Computed values

DFT (PBEsol) gives a Ta atom occupying a Ti lattice site in Ti2W in P-3m1, No. 164 (1 in 36) a mean density of states in a window of roughly ±0.4 eV centred on EF of 1.355 states/eV per atom.
DFT (r2SCAN) gives a P atom occupying a Ge lattice site (site 4 of 4) in Sn5Ge7 in P2, No. 3 (1 in 14) a cell length a of 6.076 Å, a unit-cell parameter b of 6.060 Å, a lattice parameter c of 9.570 Å, a ⟨dNN⟩ (dopant site, 4-fold coordination) of 2.553 Å and a ΔV_atom/V_atom of 0.175 %.
SevenNet-l3i5 (machine-learned potential) predicts that neutral Li in an interstitial position in ordered ZnSe0.5Te0.5 in Cm, No. 8 (36-atom cell, from the pure elements) has a formation energy E_f of -1.08 eV.
DFT (r2SCAN) gives the neutral Zr vacancy in Zr2TiIn in P4/mmm, No. 123 (32-atom cell, from the pure elements) a formation energy E_f of 2.18 eV.
TM predicts that rock salt TaC in Fm-3m, No. 225 has a mean density of states in a window of roughly ±0.4 eV centred on EF of 0.309 states/eV per atom.
DFT (PBEsol) gives BaCaLa in P4/nmm, No. 129 a mean density of states in a window of roughly ±0.2 eV centred on EF of 1.415 states/eV per atom, a C11 of 34.03 GPa, a C12 of -0.96 GPa, a C13 of 11.72 GPa, a C33 of 24.12 GPa and a C44 of 12.51 GPa.
HSE03+SOC gives MgLaAgIn in F-43m, No. 216 a mean density of states in a window of roughly ±0.2 eV centred on EF of 0.381 states/eV per atom and an average Fermi velocity of 7.149 10⁵ m/s.
DFT (PBEsol) gives the (0001) facet of Co2AuSn4 in R-3m, No. 166 (9.0 Å film) a γ_surf of 0.97 J/m^2.
r2SCAN+SOC gives the (100) surface of Na2Tl3Br5 in C2/m (12.7 Å film) a calculated minimum vertical band gap of 3.154 eV.
DFT (PBEsol) predicts that ordered HgS0.6Se0.4 in C2, No. 5 has a bulk modulus B of 56 GPa.
r2SCAN+rVV10 gives a F atom occupying an O lattice site (site 3 of 4) in Pb2MoO5 in C2/m, No. 12 (1 in 20) (remark: doubtful: differences from other cells or methods may come from unequal k-meshes, smearings or other settings) a highest spin magnetic moment among all atomic sites of 0.413 μB.
DFT (LDA) gives a sheet of MnFeS2 in P-4m2, No. 115 (1 layer) a vacuum work function of 5.25 eV.
DFT (r2SCAN) predicts that CoPSe in P21/c has a mh* (harmonic average over directions) of 0.354 mₑ.
HSE06+D3(BJ) predicts that ordered SnS1.25Te0.75 in P3m1, No. 156 has a mean density of states in a window of roughly ±0.4 eV centred on EF of 0.171 states/eV per atom.
hybrid DFT (HSE06) gives Sc2FeSiGe in C2/m, No. 12 a mean density of states in a window of roughly ±0.4 eV centred on EF of 0.365 states/eV per atom.
hybrid DFT (HSE06) predicts that the neutral Al vacancy in InGaAlP3 in Cc, No. 9 (36-atom cell) has a calculated width of the largest electronic gap close to EF of 0.505 eV, a calculated occupied-unoccupied gap of 0.165 eV, a net spin magnetization integrated over the cell of 1 μB and a highest spin magnetic moment among all atomic sites of 0.379 μB.
DD-RSH-CAM predicts that a C atom occupying a N lattice site in Zn2NBr in Pna2_1, No. 33 (1 in 8) has a calculated width of the largest electronic gap close to EF of 3.021 eV, a calculated occupied-unoccupied gap of 3.021 eV, a net spin magnetization integrated over the cell of 1 μB and a highest spin magnetic moment among all atomic sites of 0.499 μB. Experimentally, undoped Zn2NBr (Pna21) has a band gap of 3.28 eV.
r2SCAN+rVV10 predicts that the (010) facet of K2AuCoO4 in Amm2, No. 38 (6.6 Å film) (remark: doubtful: it includes the strain energy of another functional's geometry) has a γ_surf of 0.34 J/m^2.
DFT (r2SCAN) predicts that the (100) surface of Sr2MnO3Cl in P4/nmm (9.6 Å film) has a magnetic moment of 0.57 μB/atom.
HISS predicts that Sc3RuGa2Zn3 in P-62m, No. 189 has a cell volume per atom of 17.5 Å3/atom.
DFT (LDA) gives BaMg2 in P6_3/mmc, No. 194 a mean density of states in a window of roughly ±0.4 eV centred on EF of 0.848 states/eV per atom.
N12 predicts that Hf2Ni3 in Cmce, No. 64 has a mean density of states in a window of roughly ±0.4 eV centred on EF of 0.918 states/eV per atom.
r2SCAN+D3(BJ)+SOC gives the neutral Sc vacancy (next to 3 Au, 4 Ga and 1 Zn) in Sc4AuZnGa2 in R-3m, No. 166 (32-atom cell, from the pure elements) a formation energy E_f of 2.07 eV.
DFT (PBEsol) gives a Pt atom occupying an Al lattice site in AlSb (1 in 27) (remark: doubtful) a net spin magnetization integrated over the cell of 0.164 μB and a highest spin magnetic moment among all atomic sites of 0.030 μB.
DFT (r2SCAN) predicts that Cu substituting for Sn in cubic BaSnO3 in Pm-3m (1 in 7) has a net spin magnetization integrated over the cell of 1 μB and a highest spin magnetic moment among all atomic sites of 0.714 μB.
DFT (r2SCAN) predicts that BaPbSrCaTe4 in P2/m, No. 10 has a cell volume per atom of 37.6 Å3/atom.
PBEsol+DMFT predicts that the (11-20) facet of Sr2PtNiO6 in R-3, No. 148 (5.6 Å film) has a calculated band-gap energy of 0.45 eV.
DFT (r2SCAN) gives a neutral C-on-Si antisite (site 2 of 3) in Hf2WSi3C6 in P3m1 (36-atom cell) a mean density of states in a window of roughly ±0.4 eV centred on EF of 0.190 states/eV per atom.
PBEsol+DMFT predicts that the (110) surface of MnFe2Ga in Fm-3m (4.0 Å film) (remark: not the ground state) has a maximum long-time d-shell magnetic moment in the paramagnetic phase of 1.774 μB, a highest instantaneous on-site magnetic moment of the d electrons of 2.637 μB and a quasiparticle mass renormalization of 3.274.
DFT (LDA) gives a neutral Ag-on-In antisite defect in AgInGa2 in P4/mmm, No. 123 (32-atom cell) a mean density of states in a window of roughly ±0.4 eV centred on EF of 0.379 states/eV per atom.
EAM (force field) gives FeAgPd5Cu2 in Fmm2, No. 42 a cell volume per atom of 14.1 Å3/atom.
DFT (PBEsol) predicts that the (101) facet of CoNi4Si10 in I4/m, No. 87 (9.1 Å film) has a mean density of states in a window of roughly ±0.2 eV centred on EF of 0.374 states/eV per atom.